Computed values

When monoclinic HfTiN₂O (space group Cc) is calculated with GGA-PBE, the average electron effective mass is 1.63 m_0.
Experimentally, RhAl (Pm-3m) has a formation enthalpy of -212.7 kJ/mol, or -1.102 eV/atom (powder, direct synthesis calorimetry). When CsCl-type RhAl is calculated with r²SCAN, the formation energy per atom is -1.17 eV/atom.
When the (100) orthorhombic TiWO₅ surface (space group Pmn2₁) (7.6 Å thick) is calculated with r²SCAN, the ionisation energy is 7.27 eV.
We ran GGA-PBEsol on hexagonal LaBr₃ and found that its maximum zone-centre vibrational frequency of the computational cell is 155.8 cm^-1.
We ran HSE06@PBE on cubic ordered Al₀.₇₅In₀.₂₅Sb (space group P4̄3m) and found that its theoretical bandgap is 1.46 eV.
When the (100) surface of rutile SnO2 (space group P42/mnm) (4.8 Å film) is calculated with revPBE (remark: doubtful: it includes the strain energy of another functional's geometry), the γ_surf is 0.91 J m-2.
We ran GGA-PBEsol on hexagonal Co₃Ga (space group P6₃/mmc) and found that its D(E) averaged from about 0.4 eV below to about 0.4 eV above EF is 1.352 states/eV per atom, its spin polarisation near the Fermi level is -65.96 % and its maximum atom-resolved spin moment is 1.279 Bohr magnetons.
We ran LAK on a (001) film of ordered Sn₀.₅Ge₀.₅O₂ (~8 Å thick ({101} of the parent tetragonal lattice), outermost O replaced by Se) and found that its theoretical bandgap is 0.54 eV.
When orthorhombic Cd₄SeS₂Te (space group Pmm2) is calculated with LDA, the average volume per atom is 27.3 Å^3/atom.
As measured, bulk Ga2O3 (β, C2/m) has a smallest direct gap of 4.9 eV (ARPES). We ran HSE06@PBE on the (100) β-Ga₂O₃ surface (17.9 Å thick) and found that its theoretical direct band gap is 3.947 eV.
When the (0001) rhombohedral ScInO₃ surface (space group R3̄) (14.3 Å thick) is calculated with HSEsol, the theoretical bandgap is 4.41 eV.
We ran GGA-PBE on monoclinic Sc₅GaN₆ (space group C2/m) (remark: doubtful: the gap is so narrow that the bands may be inverted) and found that its average electron effective mass is 0.24 m_0.
We ran optB88-vdW on the V_Se⁰ defect (site 4 of 4) in monoclinic WSSe (space group Pm) (24 atoms per supercell, pure elements as reference) (remark: doubtful: it includes the strain energy of another functional's geometry) and found that its E_f is 2.45 eV.
We ran GGA-PBEsol on the (11-20) surface of In2AsSb (space group R3m) (4.5 Å film) and found that its average distance from each atom to its closest neighbor is 2.664 Å, its distance between the top and bottom atomic planes of the slab is 3.121 Å and its shortest nearest-neighbor distance is 2.589 Å.
We ran GGA-PBEsol on the Nb_Ti defect (site 1 of 2) in orthorhombic HfZrTi₂Se₈ (space group Pmm2) (1 out of 4) and found that its unit-cell parameter a is 3.611 Å, its unit-cell parameter b is 5.245 Å, its lattice parameter c is 15.44 Å, its mean distance between the dopant and its 6 nearest neighbours is 2.605 Å and its relative change in mean atomic volume is -1.673 %.
We ran AM05 on a neutral N-on-P antisite (site 1 of 3) in Al3NP2 (space group C222) (24-atom cell, from the pure elements) (remark: doubtful: it includes the strain energy of another functional's geometry) and found that its E_f is -0.86 eV.
We ran PBE+D3(BJ) on a sheet of Zr3TiSe8 (space group Pmm2) (1 layer) and found that its formation energy per atom is -1.06 eV/atom.
When AlAs (F-43m) is measured, a = 5.66 Å (zincblende, 291 K). We ran r²SCAN on cubic AlAs and found that its unit-cell parameter a is 5.677 Å.
In experiments on In (I4/mmm), the volume is 25.49 Å³/atom (diffraction). When body-centered tetragonal In is calculated with r²SCAN, the average volume per atom is 26.5 Å^3/atom.
We ran PBE+D3(BJ) on cubic Li₂CdPb (space group Fm3̄m) (remark: doubtful) and found that its D(E) averaged from about 0.4 eV below to about 0.4 eV above EF is 0.264 states/eV per atom.
We ran LAK on the (001) tetragonal YInN₂ surface (space group I4₁/amd) (11.6 Å thick) and found that its conduction band minimum below the vacuum level is 3.39 eV.
We ran GGA-PBEsol on the (010) surface of Ta2O5 (space group Pmmn) (13.0 Å film) and found that its γ_surf is 0.75 J m-2.
We ran GGA-PBEsol on the (010) orthorhombic HfO₂ surface (space group P2₁2₁2) (5.1 Å thick) and found that its γ_surf is 2.47 J m-2.
When the (112̄0) trigonal CdZnNF surface (space group P3m1) (5.1 Å thick) is calculated with GGA-PBEsol, the γ_surf is 0.73 J m-2.
We ran PET-MAD-S 1.6 (machine-learned potential) on the (101̄0) rhombohedral CdAl surface (space group R3̄m) (5.1 Å thick) and found that its γ_surf is 0.50 J m-2.
Measurements on AgI (F-43m) find a band gap of 2.8 eV (zincblende). When cubic AgI (space group F4̄3m) is calculated with GGA-PBEsol, the theoretical bandgap is 1.20 eV.
We ran r²SCAN on a sheet of ordered CrI₀.₅Cl₂.₅ (remark: doubtful: it includes the strain energy of another functional's geometry) and found that its mixing enthalpy ΔH_mix with respect to CrCl₃ and CrI₃ in the same 2D structure is 13.13 meV/atom.
When a sheet of TaNbS4 (space group P2/m) (1 layer) is calculated with PBE+D3(BJ), the work function φ is 5.27 eV.
When the (010) monoclinic CaSc₂ZrO₆ surface (space group P2₁/c) (5.1 Å thick) is calculated with GGA-PBE, the ionisation energy is 5.16 eV.
We ran PBE+D3(BJ) on the Hᵢ⁰ defect in 2H-WSe₂ (biaxially strained by +0.8% in the (0001) plane, cell of 24 atoms) and found that its largest atomic shift in the host crystal is 0.087 Å.
We ran PBE+D3 on a sheet of BaSnF4 (space group P4/nmm) (2 layers) and found that its theoretical direct band gap is 3.573 eV.
We ran SevenNet-0 (machine-learned potential) on a neutral Cd vacancy in CdZnGe2O6 (space group R3) (40-atom cell, from the pure elements) and found that its E_f is 3.93 eV.